Ni<sub>5</sub>Zn<sub>3</sub>B<sub>2</sub> [P4/mbm] was studied in DFT-r2SCAN, where its bulk modulus B equals 184 GPa. NiCuH [P4/nmm] was studied in DFT-r2SCAN, where its bulk modulus B equals 190 GPa. V5GaC2 [Immm] was studied in DFT-r2SCAN, where its bulk modulus B equals 230 GPa. MnIr<sub>2</sub> [Cmcm] was studied in DFT-r2SCAN, where its bulk modulus B equals 242 GPa. LiVO<sub>2</sub> [C2/m] was studied in r2SCAN+U, where its bulk modulus B equals 129 GPa. Within DFT-PBEsol, TaMoB2 [C2/m] is found to have a bulk modulus B of 314 GPa. Al<sub>2</sub>Ge<sub>3</sub>O<sub>9</sub> [P-1] was studied in DFT-r2SCAN, where its bulk modulus B equals 237 GPa. Within r2SCAN+rVV10, Cu3BS3 [Pnma] is found to have a bulk modulus B of 84 GPa. Within DFT-PBEsol, CuZr<sub>2</sub>N<sub>2</sub>Se<sub>2</sub> [P2/m] is found to have a bulk modulus B of 110 GPa. Within DFT-r2SCAN, Zr<sub>3</sub>Fe<sub>2</sub>Ge<sub>2</sub>Si [Cmcm] is found to have a bulk modulus B of 141 GPa. Within DFT-PBEsol, M′-type neodymium orthotantalate is found to have a bulk modulus B of 158 GPa. cesium ditungstate [P2<sub>1</sub>/c] was studied in r2SCAN+U+rVV10, where its bulk modulus B equals 58 GPa. Within r2SCAN+rVV10, NaAlSiTeSe3 [P1] is found to have a bulk modulus B of 20 GPa. gallium(III) arsenate [Cmcm] was studied in r2SCAN+rVV10, where its bulk modulus B equals 112 GPa. Within DFT-r2SCAN, Cr<sub>8</sub>Mn [I4/mmm] is found to have a bulk modulus B of 82 GPa. FeCoP<sub>2</sub> [P2<sub>1</sub>/m] was studied in DFT-r2SCAN, where its bulk modulus B equals 215 GPa. Within DFT-r2SCAN, Re<sub>4</sub>MnIr<sub>5</sub> [Pmma] is found to have a bulk modulus B of 344 GPa. Within DFT-r2SCAN, RuRh7As4 [P-43m] is found to have a bulk modulus B of 212 GPa. Na2Pb2(SO4)3 [I213] was studied in DFT-r2SCAN, where its bulk modulus B equals 40 GPa. Within r2SCAN+rVV10, Rh<sub>2</sub>Si<sub>3</sub>Te<sub>3</sub> [R-3] is found to have a bulk modulus B of 109 GPa. Within DFT-r2SCAN, LaThRu2 [Pmmn] is found to have a bulk modulus B of 82 GPa. Within DFT-r2SCAN, Mg7Be15In2Te24 [P1] is found to have a bulk modulus B of 46 GPa. Zr<sub>3</sub>Ni<sub>3</sub>Sb<sub>4</sub> [I-43d] was studied in DFT-r2SCAN, where its bulk modulus B equals 128 GPa. Within r2SCAN+rVV10, calcium dioxide [C2/c] is found to have a bulk modulus B of 107 GPa. Within DFT-r2SCAN, MgZr<sub>12</sub>Al<sub>3</sub> [Im-3m] is found to have a bulk modulus B of 97 GPa. Within DFT-r2SCAN, Mn<sub>4</sub>AlB<sub>5</sub> [Cmcm] is found to have a bulk modulus B of 196 GPa. Within DFT-r2SCAN, TlAgZn<sub>2</sub>Se<sub>4</sub> [I-42m] is found to have a bulk modulus B of 55 GPa. In the lab, CdGa2Se4 (I-4) shows a bulk modulus of 41.5 GPa (experimental value quoted from Grzechnik et al.). CdGa2Se4 [C2221] was studied in r2SCAN+rVV10, where its bulk modulus B equals 37 GPa. Within r2SCAN+rVV10, Ca<sub>2</sub>GaSbO<sub>6</sub> [P2<sub>1</sub>/c] is found to have a bulk modulus B of 179 GPa. Sr<sub>2</sub>SnSiN<sub>4</sub> [P2<sub>1</sub>] was studied in DFT-r2SCAN, where its bulk modulus B equals 113 GPa. Within DFT-r2SCAN, ScPtGa [Pnma] is found to have a bulk modulus B of 135 GPa. NaHf2N3 [P-3m1] was studied in DFT-PBEsol, where its bulk modulus B equals 143 GPa.